Calculated properties

Formula  Symmetry  Case  Theory  Remark  Result  experiment
ordered NiSe₀.₅Te₀.₅  P4mm  freestanding sheet, 1 layer  r2SCAN  -  electronic DOS in a window of about ±0.2 eV centered on the Fermi energy 1.197 states/eV per atom  -
Si₃C  P3m1  neutral point defect V_Si (site 1 of 9), 36-atom cell  PBE  -  greatest distance moved by any host atom 0.633 Å  -
ε-GaTe  -  freestanding sheet, 3 layers  PBEsol+D3  -  valence band maximum below the vacuum level 4.66 eV  GaTe (C2/m): ionisation energy 4.95 eV
CaCdPb  P-62m  (10-10) surface, 6.7 Å film  PBE  -  electronic DOS in a window of about ±0.2 eV centered on the Fermi energy 0.639 states/eV per atom  -
1T'-MoTe₂  -  freestanding sheet, 2 layers  LDA  -  work function φ 4.72 eV  MoTe2 (1T' (monoclinic), P21/m): work function 4.5 eV (film, UPS)
nickel phosphide NiP  Pbca  (010) face, 10.3 Å film  PBEsol  -  electronic DOS in a window of about ±0.2 eV centered on the Fermi energy 0.488 states/eV per atom  -
4H-ZnS  -  (10-10) face, 16.7 Å film  HSEsol  -  electron affinity 3.68 eV  ZnS (cubic, F-43m): electron affinity 3.9 eV (298 K)
BaSrF₂I₂  -  freestanding sheet  PBEsol  -  average two-dimensional elastic modulus E_2D 42.28 N/m  -
In₆As₅N  P31m  -  HSE06  -  calculated largest gap near E_F 0.247 eV; calculated occupied-unoccupied gap 0.247 eV  -
ordered PbSe₀.₅Te₀.₅  P1  neutral point defect Pb_Se (site 2 of 3), 24-atom cell  r2SCAN  -  average outward breathing displacement of the defect's nearest neighbours 0.065 Å; greatest distance moved by any host atom 0.120 Å  -
CaLa₅ intermetallic  C2/m  (010) face, 7.5 Å film  BLYP  -  work function φ 2.49 eV  -
hexagonal graphite (C)  -  -  r²SCAN+rVV10  -  lowest q = 0 optical phonon frequency ν_opt (minus sign if imaginary) 46.52 cm-1  -
platinum germanide PtGe₂  Pnnm  (010) face, 15.5 Å film  PBEsol  -  surface energy γ 1.29 J m⁻²  -
AuAg₂ intermetallic  P-3m1  (0001) face, 21.7 Å film  revPBE  -  electronic DOS in a window of about ±0.2 eV centered on the Fermi energy 0.292 states/eV per atom  -
indium gallium aluminum antimonide In₂GaAlSb₄  Pmm2  -  rSCAN  -  calculated largest gap near E_F 0.522 eV; calculated occupied-unoccupied gap 0.522 eV  -
tin zinc oxide Sn₃ZnO₄  Pmm2  freestanding sheet, 2 layers  PBE+D3(BJ)  -  cleaving energy 0.45 J m⁻²  -
NaIO₂F₂  Cmcm  point defect Pb_Na, 1 in 4  LAK  doubtful: a missing or small moment may come from starting with too little spin, or none  net magnetic moment of the simulation cell (spin only) 0.000 μB; maximum local spin moment 0.001 μB  -
niobium molybdenum nitride Nb₂MoN₃  Cmcm  -  LDA  -  bulk modulus B_0 370 GPa  -
IrPd intermetallic  R-3m  (11-20) face, 8.2 Å film  PBE  -  work function φ 4.74 eV  -
Au₂Hg₆S₃O  Pmm2  -  LDA  -  electronic DOS in a window of about ±0.4 eV centered on the Fermi energy 0.374 states/eV per atom  -
Janus SnSSe  P3m1  freestanding sheet, 3 layers  PBEsol+D3(BJ)+SOC  doubtful  valence band maximum below the vacuum level 6.21 eV  -
Sb2S3  R-3m  -  r²SCAN+D4  -  mean atomic volume 24.4 A^3/atom  Sb2S3 (Pnma): volume 24.37 Å³/atom (diffraction)
ZrGa2-type TiAl₂  -  (100) face, 9.8 Å film  RPBE  doubtful: it includes the strain energy of another functional's geometry  surface energy γ 1.61 J m⁻²  -
La3Al11  Immm  -  PBEsol+SOC  -  electronic DOS in a window of about ±0.4 eV centered on the Fermi energy 0.386 states/eV per atom  -
Hg₃AsSe₃SI  P6₃mc  -  PBEsol+D3(BJ)  -  effective mass of electrons 0.21 m₀  -
Ta2Nb4C3N3  P3m1  Si substituting for C (site 3 of 3), 11.1% Si  PBE  -  electronic DOS in a window of about ±0.4 eV centered on the Fermi energy 0.382 states/eV per atom  -
wurtzite GaP  -  (10-10) face, 13.3 Å film  HSE06@PBE  -  calculated band gap 2.03 eV  GaP (P63mc): band gap 2.19 eV (nanostructure, film, 10 K, photoluminescence excitation)
ordered Ta₀.₅Nb₀.₅Ru  P4/mmm  -  r2SCAN  -  electronic DOS in a window of about ±0.2 eV centered on the Fermi energy 0.806 states/eV per atom; average v_F 4.212 10⁵ m/s  -
CoNiB2  Amm2  (010) surface, 4.4 Å film  LDA  -  electronic DOS in a window of about ±0.2 eV centered on the Fermi energy 0.692 states/eV per atom  -
ordered InSe₀.₂₅S₀.₇₅  Pm  -  optB86b-vdW  doubtful: it includes the strain energy of another functional's geometry  formation energy referenced to the Pnnm phases of InS and InSe 4.845 meV atom⁻¹  -
HAl5O8  P63mc  neutral O vacancy (site 3 of 4), 28-atom cell  PBE0  -  calculated largest gap near E_F 4.737 eV; calculated occupied-unoccupied gap 4.737 eV  -
cubic BP  -  (110) face, 6.4 Å film  r²SCAN+D4  -  surface energy γ 2.30 J m⁻²  -